Simulation summary

Task: estimate the HSE06@PBE result for AlGaIn2O6 (R3, rhombohedral).
Answer: computed band gap E_g 3.76 eV

Q: What does SCAN give for SnSiO4 (Cmmm) (-1% biaxial strain in the (001) plane)?
A: The conduction-band effective mass is 0.29 m_0.

Task: estimate the PBE result for CeOPRu (P4/nmm, tetragonal) (at 20 GPa) (remark: doubtful: the run may have ended in a false, metastable or unconverged electronic or spin state).
Answer: net magnetization 0.00 μ_B/atom
As measured, CeOPRu (tetragonal ZrCuSiAs type, P4/nmm) at ambient pressure has a saturation moment per atom of 0.1075 μB (single crystal, along c, 2 K, SQUID magnetization).

Q: What does MS2 give for V2ReRu (Fm-3m)?
A: The softest optical mode frequency at q = 0 (negative if unstable) is 196.1 1/cm.

Q: What does PW91 give for Hf4CN2 (Cmme) (at 2.5 GPa)?
A: The atomic volume is 13.6 Å3/atom.

Task: estimate the PBE result for pyrophanite (MnO3Ti) (remark: not the ground state).
Answer: net magnetization 1.00 μ_B/atom

Q: What does PBE give for Cs2MnSnTe4 (Fddd, orthorhombic) (+3.6% uniaxial strain along [010])?
A: The atomic volume is 45.0 Å3/atom.
In experiments on unstrained Cs2MnSnTe4 (Fddd), the volume is 41.67 Å³/atom (diffraction).

Q: What does PBE give for zinc-blende CdS (F-43m, cubic)?
A: The atomic volume is 26.2 Å3/atom.
In the lab, it shows a volume of 24.81 Å³/atom (diffraction).